Q: What does r2SCAN give for ordered Sc1.5Ga0.5YN3 (space group P3m1)?
A: The volume is 14.4 Å³/atom.

Q: What does r2SCAN give for In3GaP3Bi (space group Cm)?
A: The volume is 27.0 Å³/atom.

Task: estimate the HSE06 result for RbCs2OCl (space group P4/mbm).
Answer: volume 35.7 Å³/atom

Q: What does PBEsol give for KBr2 (space group C2/m) (remark: without LO-TO splitting)?
A: The highest zone-center phonon is 212 cm-1.

Task: estimate the AM05 result for TiNbIn2 (space group P4/mmm).
Answer: formation energy -0.13 eV/atom

Task: estimate the MACE-MPA-0 (machine-learned potential) result for Ti5CN4 (space group P-6m2) (remark: without LO-TO splitting).
Answer: highest zone-center phonon 572 cm-1

Q: What does PBEsol give for chalcopyrite magnesium silicon diphosphide ([100], [001] shear strain component = +2.25%) (remark: doubtful)?
A: The static dielectric constant is 11.4.

Q: What does r2SCAN give for ordered Mg0.2Cd0.8Se (space group I-4m2) (remark: without LO-TO splitting)?
A: The highest zone-center phonon is 299 cm-1.

Task: estimate the PBEsol result for CaNiZnAl2 (space group I4mm).
Answer: density 4.110 g/cm³, mean distance to the nearest neighbour 2.523 Å, lattice constant a 4.057 Å, lattice constant c 10.71 Å and mean distance from the Ca site to its 16 nearest neighbours 3.235 Å

Q: What does SevenNet-l3i5 (machine-learned potential) give for Cd4Al (space group Immm) (remark: doubtful: it relaxed to a cell whose proportions differ from the given one's by over 8%; without LO-TO splitting)?
A: The highest zone-center phonon is 129 cm-1.

Q: What does vdW-DF-cx give for HfTaNbSi6 (space group P2) (remark: doubtful: it includes the strain energy of another functional's geometry)?
A: The formation energy is -0.57 eV/atom.

Task: estimate the PBEsol result for ordered TlCd0.5Zn0.5F3 (space group Fm-3m).
Answer: shear modulus (Hill average) 22.27 GPa, Young's modulus (Hill average) 60.82 GPa, elastic constant C11 122.4 GPa, elastic constant C12 52.00 GPa and elastic constant C44 16.25 GPa

Q: What does SCAN+rVV10 give for Sr2InO3Cl (space group P4/nmm)?
A: The hole mass (harmonic mean over directions) is 0.841 m_e.

Task: estimate the LDA result for MgPb2SnSe4 (space group C2/m) (remark: doubtful: the gap is so narrow that the bands may be inverted).
Answer: hole mass (harmonic mean over directions) 0.151 m_e

Q: What does GW (G₀W₀@PBEsol) give for yttrium(III) nitride (space group P63/mmc) ([1-100], [11-20] shear strain component = +1.5%)?
A: The calculated band gap is 1.62 eV.
When unstrained YN (Fm-3m) is measured, the band gap is 1.5 eV.

Q: What does GFN1-xTB (tight binding) give for Ga2AlBP4 (space group P3m1) (+1.5% isotropic strain within the (10-10) plane) (remark: without LO-TO splitting)?
A: The highest zone-center phonon is 629 cm-1.

Q: What does TM give for KSc2BiO6 (space group R3) (at 8 gigapascals)?
A: The volume is 12.9 Å³/atom.

Task: estimate the BEEF-vdW result for dialuminum trisulfide (space group Cc).
Answer: formation energy -1.16 eV/atom
As measured, Al2S3 (P61) has a formation enthalpy of -172.9 kcal/mol (298 K, combustion microbomb calorimetry).

Q: What does HSE06 give for Ca3Y (space group Pm-3m)?
A: The volume is 40.6 Å³/atom.

Q: What does PET-OMat-S (machine-learned potential) give for PtTa2S3Se3 (space group P3m1) (remark: doubtful: it includes the strain energy of another functional's geometry)?
A: The formation energy is -0.70 eV/atom.

Task: estimate the PET-OMat-S (machine-learned potential) result for ordered Ba0.5Sr0.5LaAu4 (space group Immm).
Answer: formation energy -0.80 eV/atom

Q: What does HSE06 give for CsRbCaCl4 (space group I4mm) (+2.4% isotropic strain within the (001) plane)?
A: The calculated smallest direct gap is 6.323 eV.

Task: estimate the r2SCAN result for vanadium metal (space group Im-3m).
Answer: bulk modulus 193 GPa
When V (Im-3m) is measured, the bulk modulus is 162 GPa.

Task: estimate the HSE06 result for W2IrCu (space group I4/mmm) (remark: without LO-TO splitting).
Answer: highest zone-center phonon 225 cm-1

Q: What does revPBE0+SOC give for ThCdNAs (space group R-3m) (uniaxial [11-20] strain of -0.75%)?
A: The calculated band gap is 1.55 eV.

Task: estimate the LDA result for ordered ScIn0.5Ga0.5O3 (space group P-3m1).
Answer: hole mass (harmonic mean over directions) 0.689 m_e

Task: estimate the LDA result for ordered Cd0.2Mg0.8O (space group I-4m2) (remark: doubtful).
Answer: hole mass (harmonic mean over directions) 1.443 m_e

Task: estimate the PET-OMat-S (machine-learned potential) result for MoP (space group P-6m2) (-2% biaxial strain in the (11-20) plane) (remark: without LO-TO splitting).
Answer: highest zone-center phonon 420 cm-1
Experimentally, unstrained MoP (P-6m2) has a highest zone-centre phonon of 409 cm⁻¹ (single crystal, Raman at room temperature).

Task: estimate the rev-vdW-DF2 result for SrZrN2 (space group R-3m) (remark: doubtful: the gap is so narrow that the bands may be crossed or inverted).
Answer: calculated band gap 0.14 eV

Task: estimate the PBEsol result for KAlSi (space group P63/mmc) (remark: doubtful).
Answer: static dielectric constant 18.2

Task: estimate the MGGAC result for SrZrSi2O7 (space group C2) (-1% isotropic strain within the (001) plane).
Answer: calculated band gap 5.53 eV

Q: What does r2SCAN give for In4AlSb3P2 (space group Cm) (+0.5% biaxial strain in the (001) plane)?
A: The volume is 30.1 Å³/atom.